Calculated properties

[an estimate of Ce³⁺'s light (PBEsol ΔSCF and a learned potential's force constants, scaled to measurement)] N-wollastonite (YSiO₂N) (space group C2/c): estimated energy of Ce³⁺'s 5d-4f emission = 3.29 eV
[r2SCAN meta-GGA] Mn₅Ru₆Sb₅ (space group I4̄): largest atomic moment = 3.86 μB, magnetisation = 0.00 T, size of the spin polarisation at Fermi level = 0.00 %, lead of parallel spins over the best other order = -105 meV per magnetic atom
[r2SCAN+rVV10] LiZn₄AuSi₄F₃₀ (space group P1): net moment = 0.00 μB per atom
[r2SCAN meta-GGA] minrecordite CaZn(CO₃)₂, (101̄4) surface: ionization potential = 6.50 eV
[r2SCANh] Be₈Ge₈BiP₁₅ (space group P1): energy of formation = -0.26 eV per atom
[HSE06 hybrid DFT] PdIn2O4 (space group P21/c): calculated band gap = 2.04 eV
[r2SCAN meta-GGA] Hf₁₆Ni₃₁InAl₁₆ (space group I4̄3m): volume = 14.0 Å³ per atom
[r2SCAN meta-GGA] V₅Si₁₂ (space group C2): energy of formation = -0.17 eV per atom
[HSE06 hybrid DFT] KTiO₂(OH)·H₂O (space group P1): energy of formation = -1.90 eV per atom
[r2SCAN meta-GGA] Zr₆Sn₂C (space group P2₁/c), (102̄) surface: work function = 3.45 eV
[HSE06 hybrid DFT] Ca3GeO (space group Pnma): volume = 21.0 Å³ per atom [experiment: volume = 21.12 Å³/atom (diffraction)]
[r2SCAN meta-GGA] BaPtGa (space group P-6m2), (10-12) surface: surface energy = 0.72 J/m²
[r2SCAN meta-GGA] La₃₂Sb₃₁ (space group Pm3̄m), without spin polarization: volume = 35.8 Å³ per atom
[r2SCAN+rVV10] RbSc₇Ta₂B₁₆O₂ (space group P2/m): density = 5.58 g/cm³, energy above competing phases = 37 meV/atom, cohesive energy = 6.71 eV/atom, states at Fermi level = 0.16 per eV per atom
[r2SCAN+rVV10] Bi₁₅Te₂₂ (space group Cm), without spin polarization: volume = 41.8 Å³ per atom
[r2SCAN meta-GGA] Os4Ir (space group I4/m), dilute Cu solute: heat of solution of Cu = 0.78 eV, heat of solution of Cu at saturation = 0.78 eV, change of volume by one atom of Cu = -1.3 Å³, excess of the heat at saturation over that from the element = 0.00 eV
[r2SCAN+rVV10] Ag₂SiS₃ (space group C2/m): density = 4.39 g/cm³, energy above competing phases = 57 meV/atom, cohesive energy = 3.80 eV/atom [experiment: Ag2SiS3 (monoclinic, P21/c): density = 4.3988 g/cm³ (calculated from X-ray cell)]
[r2SCAN meta-GGA] Mn₃FeAl₂Ta₂N₈ (space group Pc), neutral tantalum-site vacancy (V_Ta), tantalum-rich environment: defect formation energy = 4.76 eV
[r2SCAN meta-GGA] TiNiB2 (space group Cmcm): net moment = 0.00 μB per atom
[r2SCAN meta-GGA] KHfO₃ (space group Pm3̄m): shear modulus = 71 GPa, Young's modulus = 183 GPa
[r2SCAN meta-GGA] CoCuIn₂Sn₄ (space group C2/m), (001) surface, without spin polarization: surface energy = 0.63 J/m²
[HSE06 hybrid DFT] NaLi₂Mg₆Ga₃Te₁₂ (space group Pmn2₁): calculated band gap = 2.67 eV
[r2SCAN+rVV10] Ba₅As₃O (space group I4/mcm): density = 5.31 g/cm³, energy above competing phases = 40 meV/atom, cohesive energy = 4.24 eV/atom
[HSE06 hybrid DFT] Mg8Zn3O11 (space group R-3m): calculated least direct gap = 5.11 eV, density = 4.54 g/cm³, energy above competing phases = 35 meV/atom
[r2SCAN meta-GGA] Pt₂AuSn₂Te₂ (space group P3̄m1): shear modulus = 22 GPa, Young's modulus = 57 GPa
[r2SCAN+U] Sr4HfV3O12 (space group Pnnm): shear modulus = 99 GPa, Young's modulus = 249 GPa
[r2SCAN+U+rVV10] NaCu₃O₄ (space group Pm3̄n): net moment = 0.00 μB per atom
[r2SCAN meta-GGA] NbRe2N2 (space group P63/mmc): shear modulus = 228 GPa, Young's modulus = 570 GPa
[r2SCAN meta-GGA] Cu5GaSi2Se8 (space group P1), (1-11) surface: surface energy = 0.33 J/m²
[r2SCAN meta-GGA] Zr₉Ta₇N₂₄ (space group R3): shear modulus = 111 GPa, Young's modulus = 291 GPa
[DD-RSH-CAM with spin-orbit coupling] Ba₂PdH₄ (space group Pnma): calculated band gap = 2.21 eV
[r2SCAN meta-GGA] Rh₂In₃Sb (space group Fmm2): energy of formation = -0.40 eV per atom